tetragonal strontium molybdate by HSE06 => HSE06 BTE lattice thermal conductivity κ_L in the best-conducting direction at 300 K 3.18 W/mK
BeAl2O4 [Pnma] by HSE06 => calculated energy gap 8.38 eV [observed: band gap 9.0 eV (single crystal, 300 K, estimate from VUV reflection and luminescence excitation spectra)]